DFT results

At the MACE-MPA-0 (machine-learned potential) level, LaBiAl2O6 (R3) shows a V/N of 11.4 Å³ per atom.
According to r2SCAN+rVV10, Pt4Al (I4/m) has a V/N of 14.9 Å³ per atom.
According to r2SCAN+rVV10, monoclinic Bi4Mg2SrBa2 (C2/m, No. 12) has a V/N of 35.4 Å³ per atom.
At the DFT-r2SCAN level, idealized high-cristobalite GaPO4 shows a V/N of 18.7 Å³ per atom. When GaPO4 (P3121) is measured, the volume is 12.74 Å³/atom (293 K, diffraction).
At the LC-ωPBE level, monoclinic NbLaBa2O6 (C2/m, No. 12) shows a V/N of 16.0 Å³ per atom. When it is measured, the volume is 16.10 Å³/atom (diffraction).
According to DFT-HSE06, tetragonal GaHg2AgSe4 (I-42m, No. 121) has a V/N of 27.3 Å³ per atom.
According to OFR2, monoclinic BiYNa2O4 (P2/m, No. 10) (at a pressure of 7.5 GPa) has a V/N of 13.1 Å³ per atom.
According to EDIP (force field), open-framework Si (Si24) (Cmcm) (+1% biaxial strain in the (010) plane) has a V/N of 22.6 Å³ per atom. Experiment gives unstrained Si (Fd-3m) a volume of 20.02 Å³/atom (300 K, diffraction).